DFT results

Calculations on trigonal Mg₃InB₅ (magnesium indium boride) [P3̄m1] with DFT (r2SCAN) yield a volume per atom of 11.8 Å^3/atom.
Calculations on hexagonal ScTaN₂ (scandium tantalum nitride) [P6₃/mmc] with DFT (r2SCAN) yield a volume per atom of 10.7 Å^3/atom.
Calculations on SrCaAgInAs2H2 [Pmna] with DFT (r2SCAN) yield a volume per atom of 19.5 Å^3/atom.
With DFT (r2SCAN), we obtain for monoclinic Y₄ON₃ [C2/m] a volume per atom of 14.4 Å^3/atom.
Calculations on monoclinic Li₂Mg₂InGa₃Al₂Te₈ [P2₁] with r2SCAN+rVV10 yield a volume per atom of 30.6 Å^3/atom.
With r2SCAN+U, we obtain for tetragonal ScWOF₅ [I4/m] a volume per atom of 15.7 Å^3/atom.
Calculations on tetragonal Co-Ga compound Co₅Ga₈ [I4₁/a] with DFT (r2SCAN) yield a volume per atom of 13.4 Å^3/atom.
Calculations on rhombohedral LiLaSn₃Te₅ (lithium lanthanum tin telluride) [R3m] with DFT (r2SCAN) yield a volume per atom of 32.9 Å^3/atom.
With DFT (r2SCAN), we obtain for orthorhombic Ac₂Te₃S₂ [Cmmm] a volume per atom of 30.6 Å^3/atom.
Calculations on orthorhombic GaSiCN [I2₁2₁2₁] with DFT (r2SCAN) yield a volume per atom of 10.7 Å^3/atom.
Calculations on orthorhombic Hf-Ti-Pt-Zn compound Hf₂TiPt₃Zn₃ [Cmcm] with DFT (r2SCAN) yield a volume per atom of 16.5 Å^3/atom.
Calculations on tetragonal Li-Bi compound Li₄Bi₃ [P4/mmm] with vdW-DF3-opt2 yield a volume per atom of 23.6 Å^3/atom.
With DFT-PBEsol, we obtain for rhombohedral TiNb₂MoB₄C₂ [R3m] a volume per atom of 9.5 Å^3/atom.
Calculations on orthorhombic K₅Cu₃O₄ (potassium copper oxide) [Cmc2₁] with r2SCAN+U yield a volume per atom of 20.9 Å^3/atom.
With DFT (r2SCAN), we obtain for rhombohedral FeCoSi₂ (iron cobalt silicide) [R3] a volume per atom of 10.7 Å^3/atom.
With r2SCAN+U, we obtain for HoNbO3 [Pma2] a volume per atom of 12.6 Å^3/atom.
With DFT (r2SCAN), we obtain for Mg2GeTe4 [Pnma] a volume per atom of 30.8 Å^3/atom.
With DFT (r2SCAN), we obtain for tetragonal Fe-Co-Ni compound FeCoNi₂ [P4/mmm] a volume per atom of 10.9 Å^3/atom.
Calculations on tetragonal TiTaRu₄AlSi [P4/mmm] with hybrid DFT (HSE06) yield a volume per atom of 13.8 Å^3/atom.
With r2SCAN+rVV10, we obtain for orthorhombic BaBe₈As₂P₄ [Immm] a volume per atom of 15.2 Å^3/atom.
Calculations on NaBeSb [P63/mmc] with r2SCAN+rVV10 yield a volume per atom of 22.6 Å^3/atom. Experiment gives it a volume of 23.10 Å³/atom (diffraction).
With DFT (r2SCAN), we obtain for cubic Ti-Re compound Ti₃Re [Fm3̄m] a volume per atom of 16.0 Å^3/atom.
With DFT (r2SCAN), we obtain for tetragonal Rb₂K₄O (rubidium potassium oxide) [I4/mmm] a volume per atom of 59.9 Å^3/atom.
Calculations on rhombohedral Li-Pd-Cu compound LiPd₂Cu₂ [R3̄m] with DFT (r2SCAN) yield a volume per atom of 12.8 Å^3/atom.